Experiment gives NiSi (Pnma) a band gap of 0 eV (a metal, no gap). MnP-type NiSi (Pnma) was studied in HISS, where its computed band gap equals 0.0 eV.
AlInGaBAs4 (Pm) (at 3 GPa) was studied in r2SCAN+D3(BJ)-ATM, where its computed band gap equals 0.6 eV.